DFT results

Crystal; Symmetry; Method; Volume [Å^3/atom]; experimental value
Zr3Pd4Sb4; I-42m; GGA-PBEsol; 22.4; -
Rh2ScYTe2; P-4m2, no. 115; HSE; 21.5; -
Heusler SnCo2Mn; -; GGA-PBEsol; 12.8; volume = 13.57 Å³/atom (diffraction)
Al3CuMg3Ge2; P-62m, no. 189; MS-PBEl; 17.6; -
AgNaF2; R-3m, no. 166; GGA-PBEsol; 15.1; -
In5Ga3Te4Se4; Cm; r2SCAN+D3(BJ); 29.4; -
AgGdSi; P-62m, no. 189; SevenNet-0 (machine-learned potential); 20.7; -
AuRbSe; Cmcm, no. 63; PET-MAD-S 1.6 (machine-learned potential); 33.2; volume = 31.76 Å³/atom (diffraction)
CuAlTe2; Pm; rVV10; 27.0; -
RhCa2; Fm-3m, no. 225; CHGNet 0.3.0 (machine-learned potential); 28.4; -
PtCu2Ag3; Cm; PET-OMAD-S (machine-learned potential); 14.6; -
Pd3Sn4; P-1; r²SCAN; 20.6; -
InAsS; P21/m, no. 11; r²SCAN; 22.1; -
Ta2WMoO11; R3m; r2SCAN+rVV10; 15.3; -
Cu2HfSi2; I4/mmm, no. 139; PET-MAD-S 1.6 (machine-learned potential); 14.0; -
AlSr6Sb2; P-62m, no. 189; PET-OMat-S (machine-learned potential); 38.1; -